{"compound": "WMoSe3Te", "space_group": "P3m1, trigonal", "method": "hybrid DFT (HSE06)", "calculated maximum bandgap in the neighbourhood of the Fermi energy [eV]": 1.180, "calculated HOMO-LUMO energy gap ΔEHL [eV]": 1.180}
{"compound": "BaHgGeSe4", "space_group": "Ama2", "system": "Si substituting for Ge, 1 in 4", "method": "HSE06@PBE", "calculated maximum bandgap in the neighbourhood of the Fermi energy [eV]": 2.201, "calculated HOMO-LUMO energy gap ΔEHL [eV]": 2.201, "measured": "undoped BaHgGeSe4 (Ama2): band gap 2.49 eV (powder)"}
{"compound": "LaLuO3", "space_group": "P-3m1, trigonal", "system": "neutral O vacancy defect (Vac_O) (12-fold site), 30-atom host supercell", "method": "DFT (PBEsol)", "calculated maximum bandgap in the neighbourhood of the Fermi energy [eV]": 2.516, "calculated HOMO-LUMO energy gap ΔEHL [eV]": 0.948, "measured": "LaLuO3 (Pnma): optical gap 5.6 eV (at an unstated temperature, on a single crystal)"}
{"compound": "W2Mo2Se7Te", "space_group": "Cm, monoclinic", "method": "GFN1-xTB (tight binding)", "remark": "doubtful: it relaxed to a cell whose proportions differ from the given one's by over 8%", "calculated maximum bandgap in the neighbourhood of the Fermi energy [eV]": 1.026, "calculated HOMO-LUMO energy gap ΔEHL [eV]": 1.026}
{"compound": "LuTaO4", "space_group": "P2/c", "system": "Zr substituting for Ta, 1 in 4", "method": "hybrid DFT (HSE06)", "calculated maximum bandgap in the neighbourhood of the Fermi energy [eV]": 5.345, "calculated HOMO-LUMO energy gap ΔEHL [eV]": 0.315, "cell spin magnetic moment [Bohr magnetons]": 1, "maximum atom-resolved spin moment [Bohr magnetons]": 0.307}
{"compound": "InGa3Se3S", "space_group": "P3m1, trigonal", "system": "neutral H at an interstitial site (H_i), 32-atom host supercell", "method": "PBE+D3(BJ)", "remark": "doubtful: the moment doesn't fit the electron count, so bands are partly filled on this k-mesh", "calculated maximum bandgap in the neighbourhood of the Fermi energy [eV]": 0.417, "calculated HOMO-LUMO energy gap ΔEHL [eV]": 0.000}
{"compound": "NaS", "space_group": "P31m, trigonal", "system": "neutral S vacancy defect (Vac_S) (site 2 of 2), 36-atom host supercell", "method": "HSE06@PBE", "calculated maximum bandgap in the neighbourhood of the Fermi energy [eV]": 2.244, "calculated HOMO-LUMO energy gap ΔEHL [eV]": 2.244}
{"compound": "SnGe2SiO8", "space_group": "Imm2, orthorhombic", "system": "neutral Ge vacancy defect (Vac_Ge) (site 2 of 2), 36-atom host supercell", "method": "PBE+D3(BJ)", "calculated maximum bandgap in the neighbourhood of the Fermi energy [eV]": 1.748, "calculated HOMO-LUMO energy gap ΔEHL [eV]": 0.000}
{"compound": "W2SSe3", "space_group": "P3m1, trigonal", "method": "HSE06@PBE", "calculated maximum bandgap in the neighbourhood of the Fermi energy [eV]": 1.279, "calculated HOMO-LUMO energy gap ΔEHL [eV]": 1.279}
{"compound": "1T-SnS2", "system": "Hf-on-Sn substitution (Hf_Sn), 1 out of 9", "method": "optB88-vdW", "calculated maximum bandgap in the neighbourhood of the Fermi energy [eV]": 0.894, "calculated HOMO-LUMO energy gap ΔEHL [eV]": 0.894, "measured": "undoped SnS2 (P-3m1): band gap 2.17 eV"}
{"compound": "AgSbBr4", "space_group": "P2/m", "system": "neutral O interstitial, 24-atom cell", "method": "PBE+D3(BJ)", "calculated maximum bandgap in the neighbourhood of the Fermi energy [eV]": 1.053, "calculated HOMO-LUMO energy gap ΔEHL [eV]": 0.897}
{"compound": "Ge3Si3N8", "space_group": "P-6", "method": "HSE06@PBE", "calculated maximum bandgap in the neighbourhood of the Fermi energy [eV]": 4.763, "calculated HOMO-LUMO energy gap ΔEHL [eV]": 4.763}